Calculations on hexagonal NaFe$_3$Pt$_2$O$_9$ (P6$_3$/mcm) with r2SCAN+U yield a highest magnetic moment on any atom of 3.79 μB, a magnetisation μ$_{0M}$ of 0.35 T and an E(lowest non-FM order) − E(FM) of -227 meV per magnetic atom.
Calculations on trigonal CSb$_3$ (P$\bar{3}$m1) with r2SCAN+rVV10 yield a mass density of 6.02 g/cm3, an energy relative to competing phases of 18 meV/atom, a cohesive energy per atom of 4.01 eV/atom and a total DOS at the Fermi energy of 0.06 per eV per atom.
Calculations on tetragonal BaCu$_2$(BO$_3$)$_2$ (I$\bar{4}$2m) with r2SCAN+U yield a mass density of 4.22 g/cm3 and an energy relative to competing phases of 25 meV/atom.
With r2SCAN+U, by a search for non-collinear orders, we obtain for hexagonal CuFeIn$_2$O$_5$ (P$\bar{6}$m2) a net moment μ$_{net}$ with unconstrained spin directions of 0.00 μB per formula unit.
Calculations on CaFeSn3 (Pm-3n) with r²SCAN yield a G of 26 GPa and an elastic modulus (E) of 68 GPa.
Calculations on MoSi2-type OsAl$_2$ with r²SCAN yield a theoretical E$_g$ of 0.47 eV.
With r²SCAN, we obtain for the (100) surface of cubic Fe$_4$Rh$_3$Pd (Im$\bar{3}$m) a surface energy of 2.25 J/m^2.
When Li3AsO4 (Pmn21) is measured, the formation enthalpy is -1702 kJ/mol (298 K, Barin's thermochemical tables). Calculations on orthorhombic Li$_3$AsO$_4$ (lithium arsenate) (Pmn2$_1$) with r²SCAN yield a formation energy from the elements of -2.09 eV/atom.